Simulation summary

r²SCAN0 run on Pb4V2O4(Se2O5)(SeO3)4 in Fdd2 finished: a = 12.293 Å, b = 24.990 Å, c = 13.045 Å [observed: a = 12.215, b = 25.029 Å (single crystal, 296 K, single-crystal X-ray diffraction, on the paper's own axes)]
revPBE+D3 run on olivine-type Mg2GeSe4 finished: a = 13.251 Å, b = 7.704 Å, c = 6.297 Å
RPBE run on intermetallic HoAu3 in #59 finished: a = 5.083 Å, b = 6.270 Å, c = 5.181 Å [observed: a = 4.966, b = 6.06, c = 5.086 Å (diffraction, on the paper's own axes)]
vdW-DF3-opt2 run on barium magnesium fluoride BaMgF4 in #36 finished: a = 4.127 Å, b = 14.525 Å, c = 5.832 Å [observed: a = 4.119, b = 14.476, c = 5.813 Å (100 K, diffraction, on the paper's own axes)]
r²SCAN run on AlB2-type TaB2 in P6/mmm finished: a = 3.092 Å, c = 3.308 Å [observed: a = 3.078, c = 3.265 Å (AlB2 type)]
GGA-PBE run on Cs3Sb2Br9 in #164 finished: a = 8.151 Å, c = 9.960 Å [observed: a = 7.902, c = 9.712 Å (layered vacancy-ordered perovskite, 300 K, powder XRD)]
PBE0 run on La2MgTiO6 in P21/c finished: a = 5.540 Å, b = 5.588 Å, c = 9.600 Å, β angle = 125.16 ° [observed: a = 5.564 Å (powder XRD, on the paper's own axes)]
LDA run on C15 ZrFe2 in Fd-3m finished: a = 6.792 Å [observed: a = 7.05 Å (C15)]
HSE06+D3 run on KY(TeO3)2 in #62 finished: a = 13.347 Å, b = 5.991 Å, c = 8.305 Å [observed: a = 13.563, b = 5.991, c = 8.56 Å (298 K, diffraction, on the paper's own axes)]
MS2 run on ferroelectric Sn2P2S6 finished: a = 6.610 Å, b = 7.610 Å, c = 11.430 Å, β angle = 124.28 ° [observed: a = 6.529, b = 7.485, c = 11.317 Å (on the paper's own axes)]
revTPSS run on tetragonal TlSe finished: a = 8.014 Å, c = 7.014 Å [observed: a = 8.02, c = 7 Å (tetragonal, single crystal, X-ray diffraction)]
r²SCAN+rVV10 run on sodium oxide Na2O2 in #189 finished: a = 6.130 Å, c = 4.413 Å [observed: a = 6.22, c = 4.47 Å]
r²SCAN+D4 run on rubidium antimonide RbSb in #19 finished: a = 7.225 Å, b = 7.351 Å, c = 12.845 Å [observed: a = 7.197, b = 7.315, c = 12.815 Å (diffraction, on the paper's own axes)]
r²SCAN+rVV10 run on K3Cr2P3S12 in #14 finished: a = 9.711 Å, b = 11.987 Å, c = 19.288 Å, β angle = 113.69 °
vdW-DF2 run on tetragonal WSi2 in I4/mmm finished: a = 3.297 Å, c = 7.987 Å [observed: a = 3.212, c = 7.835 Å (MoSi2 type)]
GGA-PBEsol run on potassium chloride KCl finished: a = 6.243 Å [observed: a = 6.29 Å (face-centered cubic, powder)]